DFT results

compound & space group & system & theory & remark & result & measured \\
\hline
SiV₆W & Pm-3, cubic & - & SevenNet-0 (machine-learned potential) & - & lowest q = 0 optical phonon frequency ν_opt (minus sign if imaginary) 90.08 cm⁻¹ & - \\
Cd₃F₆S₂Si & P-3m1, trigonal & - & SevenNet-l3i5+D3(BJ) (machine-learned potential) & - & lowest q = 0 optical phonon frequency ν_opt (minus sign if imaginary) -88.23 cm⁻¹ & - \\
Pb₅S₃SnTe₃ & Cm, monoclinic & - & PET-OMat-S (machine-learned potential) & - & lowest q = 0 optical phonon frequency ν_opt (minus sign if imaginary) -30.11 cm⁻¹ & - \\
SnAg3Au3In5 & P3m1 & - & PET-OMat-S (machine-learned potential) & - & lowest q = 0 optical phonon frequency ν_opt (minus sign if imaginary) 14.25 cm⁻¹ & - \\
Au₂MgS₄Sn & P-42m, tetragonal & - & GGA-PBEsol & - & lowest q = 0 optical phonon frequency ν_opt (minus sign if imaginary) -37.07 cm⁻¹ & - \\
Co2AgCu2 & I4mm & - & EAM (force field) & - & lowest q = 0 optical phonon frequency ν_opt (minus sign if imaginary) 83.47 cm⁻¹ & - \\
GeS₃Sr & Pm-3m, cubic & - & LDA & - & lowest q = 0 optical phonon frequency ν_opt (minus sign if imaginary) -82.94 cm⁻¹ & - \\
Al₃Cu₄Ta & P4/mmm, tetragonal & - & GGA-PBEsol & - & lowest q = 0 optical phonon frequency ν_opt (minus sign if imaginary) 85.16 cm⁻¹ & - \\
YGaN2 & C2/m & - & SevenNet-l3i5+D3(BJ) (machine-learned potential) & - & lowest q = 0 optical phonon frequency ν_opt (minus sign if imaginary) -138.7 cm⁻¹ & - \\
CuNi₂Ti₃ & P-3m1, trigonal & - & EAM (force field) & - & lowest q = 0 optical phonon frequency ν_opt (minus sign if imaginary) 119.3 cm⁻¹ & - \\
Co8PtIr & P3m1 & - & SevenNet-0 (machine-learned potential) & - & lowest q = 0 optical phonon frequency ν_opt (minus sign if imaginary) 30.32 cm⁻¹ & - \\
CO2 & P42/mnm & at 1 GPa & HSE06+D3 & - & lowest q = 0 optical phonon frequency ν_opt (minus sign if imaginary) 101.6 cm⁻¹ & - \\
Co₃GeNi₃Si₅ & Pmm2, orthorhombic & - & PET-OMat-S (machine-learned potential) & - & lowest q = 0 optical phonon frequency ν_opt (minus sign if imaginary) 71.14 cm⁻¹ & - \\
BaHg₄Y₂ & Immm, orthorhombic & - & SevenNet-l3i5 (machine-learned potential) & - & lowest q = 0 optical phonon frequency ν_opt (minus sign if imaginary) 25.82 cm⁻¹ & - \\
GaLu₂Si₂ & Immm, orthorhombic & - & PET-OMat-S (machine-learned potential) & - & lowest q = 0 optical phonon frequency ν_opt (minus sign if imaginary) 93.60 cm⁻¹ & - \\
CrTiZr & Imma, orthorhombic & - & GGA-PBEsol & - & lowest q = 0 optical phonon frequency ν_opt (minus sign if imaginary) -34.79 cm⁻¹ & - \\
In₂Ni₃Pd₂ & C2/m, monoclinic & - & r²SCAN & - & lowest q = 0 optical phonon frequency ν_opt (minus sign if imaginary) 76.76 cm⁻¹ & - \\
Ir₂NbRu & Cmcm, orthorhombic & - & MACE-MPA-0 (machine-learned potential) & - & lowest q = 0 optical phonon frequency ν_opt (minus sign if imaginary) 92.01 cm⁻¹ & - \\
C₄V₃W & P4/mmm, tetragonal & - & MACE-MPA-0 (machine-learned potential) & - & lowest q = 0 optical phonon frequency ν_opt (minus sign if imaginary) 99.88 cm⁻¹ & - \\
NiOSr₃ & Pm-3m, cubic & - & PET-OMat-S (machine-learned potential) & - & lowest q = 0 optical phonon frequency ν_opt (minus sign if imaginary) 70.05 cm⁻¹ & - \\
Al₈Cu₃Ir & Pm-3m, cubic & - & GGA-PBEsol & - & lowest q = 0 optical phonon frequency ν_opt (minus sign if imaginary) 131.7 cm⁻¹ & - \\
C₁₄H₁₀P₄ & P-1, triclinic & - & rVV10 & - & lowest q = 0 optical phonon frequency ν_opt (minus sign if imaginary) 54.29 cm⁻¹ & - \\
Au₆Mn₅ & Immm, orthorhombic & - & MACE-MPA-0 (machine-learned potential) & not the ground state & lowest q = 0 optical phonon frequency ν_opt (minus sign if imaginary) 45.21 cm⁻¹ & - \\
CsF₆I & R-3m, rhombohedral & - & SevenNet-0 (machine-learned potential) & - & lowest q = 0 optical phonon frequency ν_opt (minus sign if imaginary) -141.3 cm⁻¹ & - \\
B₄BiP₃ & Amm2, orthorhombic & - & SevenNet-l3i5 (machine-learned potential) & - & lowest q = 0 optical phonon frequency ν_opt (minus sign if imaginary) 121.7 cm⁻¹ & - \\
PbFI & - & sheet, -1% uniaxial strain in its plane, at right angles to a shortest lattice vector & GGA-PBEsol & - & lowest q = 0 optical phonon frequency ν_opt (minus sign if imaginary) 38.16 cm⁻¹ & - \\
In₂Pd₃Sc & P4/mmm, tetragonal & - & PET-OMat-S (machine-learned potential) & - & lowest q = 0 optical phonon frequency ν_opt (minus sign if imaginary) 62.03 cm⁻¹ & - \\
Al₂FePd & P4/mmm, tetragonal & - & SevenNet-0 (machine-learned potential) & - & lowest q = 0 optical phonon frequency ν_opt (minus sign if imaginary) 118.5 cm⁻¹ & - \\
AgF₂H & R-3m, rhombohedral & (0001) in-plane biaxial strain of +1% & GGA-PBEsol & - & lowest q = 0 optical phonon frequency ν_opt (minus sign if imaginary) 107.6 cm⁻¹; average high-frequency dielectric constant 2.465; direction-averaged n(0) 1.570 & - \\
Ag₂Co₃Ta₂ & R3m, rhombohedral & - & MACE-MPA-0 (machine-learned potential) & - & lowest q = 0 optical phonon frequency ν_opt (minus sign if imaginary) 28.35 cm⁻¹ & - \\
Na3AuTe2 & I4132 & - & SevenNet-0 (machine-learned potential) & - & lowest q = 0 optical phonon frequency ν_opt (minus sign if imaginary) 21.98 cm⁻¹ & - \\
vacancy-ordered double perovskite Cl₆PtRb₂ & - & (001) in-plane biaxial strain of +0.5% & GGA-PBEsol & - & lowest q = 0 optical phonon frequency ν_opt (minus sign if imaginary) 42.21 cm⁻¹; average high-frequency dielectric constant 3.322; direction-averaged n(0) 1.823; birefringence (ne − no) 0.001 & unstrained Cl6PtRb2 (Fm-3m): refractive index = 1.817 (powder, at 589 nm, grain immersion in white light) \\